Simulation summary

SbAlO₃ in R3m / r²SCAN+D3(BJ) / ε(0) 16.4
SrLaPSe in R3m, +1.6% (0001) biaxial strain, out-of-plane dimension fixed / DFT-PBEsol (remark: doubtful) / ε(0) 20.9
La₄Se₃SCl₄ in Pm / DFT-PBEsol (remark: doubtful) / ε(0) 18.9
In₂PbI₆ in R3 / DFT-PBEsol (remark: doubtful) / ε(0) 14.5
NaLi₂Lu₃S₆ in C2/m / r²SCAN+D4 / ε(0) 16.9
ZnHfO₃ in R3̄ / DFT-r2SCAN / ε(0) 19.7
rhombohedral potassium niobate / DFT-r2SCAN / ε(0) 33.6; vs lab value: KNbO3 (Amm2): static permittivity = 1000 (component relevant to r42)
CsBeAs in P6̄m2 / DFT-PBEsol (remark: doubtful) / ε(0) 11.2
SrSiN2 in I-42d / DFT-r2SCAN / ε(0) 14.2
Cs3GaF6 in P-1 / DFT-r2SCAN / ε(0) 7.8
GaB₄As₂P₂Sb in P1 / DFT-r2SCAN / ε(0) 10.8
SrCdO₂ in Pnma / DFT-r2SCAN (remark: doubtful) / ε(0) 14.8
MgSiS₃ in R3̄ / DFT-PBEsol / ε(0) 14.2
Ba₄Zr₃PbO₁₂ in Im3̄m / DFT-PBEsol / ε(0) 61.5
Al₃P₂As in Pmn2₁ / DFT-PBEsol (remark: doubtful) / ε(0) 10.9
ZnYScSSe₃ in P1, with the lattice vectors of ZnScInSSe₃ / DFT-r2SCAN / ε(0) 8.9
SrO2 in Cmcm, -2% uniaxial strain along [100] / r²SCAN+D4 / ε(0) 6.5
Ba₃S₂Te in P3̄m1 / DFT-PBEsol / ε(0) 14.5
CuAlSTe in Cc, +3% biaxial strain in the (001) plane / DFT-r2SCAN / ε(0) 9.6
Cs₂SnCl₄I₂ in I4/mmm / DFT-PBEsol (remark: doubtful) / ε(0) 8.2
Be3Zn3S4Te2 in P3m1 / DFT-PBEsol / ε(0) 9.0
Ca₃PbF₈ in Pm3̄m / DFT-PBEsol / ε(0) 11.1
SrAl₂Ge₂O₈ in P3̄ / DFT-PBEsol / ε(0) 7.6
Cs₂Ga₂BrCl₅ in P1 / DFT-PBEsol / ε(0) 6.1
bismuth antimonate in P1 / DFT-PBEsol / ε(0) 26.0; vs lab value: BiSbO4 (C2/c): static permittivity = 19.3 (powder, microwave dielectric measurement)
Al2AsSb in Pmm2 / DFT-PBEsol (remark: doubtful) / ε(0) 12.8
AlScN₂ in C2/m, biaxially strained by -1.5% in the (100) plane / DFT-PBEsol (remark: doubtful) / ε(0) 39.2
Cs₂SbOF₅ in I4mm / DFT-r2SCAN / ε(0) 5.5
InGaS₂ in Pmn2₁ / DFT-PBEsol / ε(0) 17.2
BiGaF6 in R-3 / DFT-PBEsol / ε(0) 9.6
Mg₂Ga₂O₅ in R3m / DFT-PBEsol / ε(0) 12.6
Ag₂Li₂ZrO₄ in C2/m / DFT-r2SCAN / ε(0) 17.1